{"formula": "Sn2NbTe2", "sg": "I4/mmm", "xc": "HSE06+D3(BJ)", "remark": "without LO-TO splitting", "ω_max(Γ) [1/cm]": 199}
{"formula": "rhombohedral Bi2Se3", "sg": "R-3m", "xc": "DFT (LDA)", "remark": "without LO-TO splitting", "ω_max(Γ) [1/cm]": 180, "experiment": "highest zone-centre phonon = 173 cm⁻¹ (Raman)"}
{"formula": "monoclinic Ag₂Cu₃Al₂", "sg": "C2/m", "case": "-2% uniaxial strain along [001]", "xc": "PET-MAD-S 1.6 (machine-learned potential)", "remark": "without LO-TO splitting", "ω_max(Γ) [1/cm]": 290}
{"formula": "rhombohedral ordered In₀.₄Ga₀.₄Al₀.₂N", "sg": "R3m", "xc": "PET-MAD-S 1.6 (machine-learned potential)", "remark": "without LO-TO splitting", "ω_max(Γ) [1/cm]": 770}
{"formula": "SnGe4Si", "sg": "Imm2", "case": "at 3 GPa", "xc": "DFT-HSE06", "remark": "without LO-TO splitting", "ω_max(Γ) [1/cm]": 397}
{"formula": "trigonal Ta₅Cr", "sg": "P3̄m1", "xc": "SevenNet-0 (machine-learned potential)", "remark": "without LO-TO splitting", "ω_max(Γ) [1/cm]": 139}
{"formula": "ScInN2", "sg": "Pmmn", "case": "at 4 GPa", "xc": "DFT-PBEsol", "remark": "without LO-TO splitting", "ω_max(Γ) [1/cm]": 582}
{"formula": "rhombohedral In₃Al₄P₄As₃", "sg": "R3m", "xc": "DFT-r2SCAN", "remark": "without LO-TO splitting", "ω_max(Γ) [1/cm]": 454}
{"formula": "CaAl2O4", "sg": "P21/m", "case": "+1.6% biaxial strain in the (001) plane, other dimensions held", "xc": "rigid-ion Morse (force field)", "remark": "without LO-TO splitting", "ω_max(Γ) [1/cm]": 816}
{"formula": "monoclinic CaIn₂Cl₄", "sg": "C2/m", "xc": "r2SCAN+rVV10", "remark": "without LO-TO splitting", "ω_max(Γ) [1/cm]": 254}
{"formula": "Ta2Ni", "sg": "P4/nmm", "xc": "EAM (force field)", "remark": "without LO-TO splitting", "ω_max(Γ) [1/cm]": 209}
{"formula": "trigonal Zr₃S₄Te₂", "sg": "P3̄m1", "xc": "r2SCAN+rVV10", "remark": "without LO-TO splitting", "ω_max(Γ) [1/cm]": 322}
{"formula": "AuAlO2", "sg": "Pna21", "xc": "DFT-r2SCAN", "remark": "without LO-TO splitting", "ω_max(Γ) [1/cm]": 843}
{"formula": "rhombohedral ordered Hg₀.₂Zn₀.₈Te", "sg": "R3m", "case": "+3% uniaxial strain along [1-100], other dimensions held", "xc": "DFT-r2SCAN", "remark": "without LO-TO splitting", "ω_max(Γ) [1/cm]": 189}
{"formula": "orthorhombic ordered In₀.₆Ga₀.₂Al₀.₂As", "sg": "Imm2", "xc": "DFT-PBEsol", "remark": "without LO-TO splitting", "ω_max(Γ) [1/cm]": 348}
{"formula": "orthorhombic La₂Sc₃P₄As", "sg": "Imm2", "xc": "DFT-r2SCAN", "remark": "without LO-TO splitting", "ω_max(Γ) [1/cm]": 325}
{"formula": "hexagonal Ti₂AgPdGa₂", "sg": "P6̄m2", "case": "at 12 GPa", "xc": "HSEsol", "remark": "without LO-TO splitting", "ω_max(Γ) [1/cm]": 323}
{"formula": "half-Heusler MgCuSb", "case": "on the lattice of MgRhSb", "xc": "HISS", "remark": "without LO-TO splitting", "ω_max(Γ) [1/cm]": 212}
{"formula": "Nb5Pd", "sg": "Cmmm", "case": "+2% biaxial strain in the (010) plane, other dimensions held", "xc": "PET-OMat-S (machine-learned potential)", "remark": "without LO-TO splitting", "ω_max(Γ) [1/cm]": 207}
{"formula": "triclinic SeS", "sg": "P1", "xc": "PET-MAD-S 1.6+D3(BJ) (machine-learned potential)", "remark": "doubtful: it relaxed to a cell whose proportions differ from the given one's by over 8%; without LO-TO splitting", "ω_max(Γ) [1/cm]": 437}
{"formula": "triclinic AsOF", "sg": "P1̄", "xc": "rVV10", "remark": "without LO-TO splitting", "ω_max(Γ) [1/cm]": 645}
{"formula": "tetragonal TiO₂", "sg": "I4/mmm", "xc": "rigid-ion Morse (force field)", "remark": "without LO-TO splitting", "ω_max(Γ) [1/cm]": 956, "experiment": "TiO2 (rutile, P42/mnm): highest zone-centre phonon = 24.78 THz (B2g mode, Raman scattering)"}
{"formula": "trigonal PtSnTe₃S", "sg": "P3m1", "xc": "HSE06+D3(BJ)", "remark": "without LO-TO splitting", "ω_max(Γ) [1/cm]": 251}
{"formula": "tetragonal ZnNiP", "sg": "I4/mmm", "xc": "DFT-PBEsol", "remark": "without LO-TO splitting", "ω_max(Γ) [1/cm]": 409}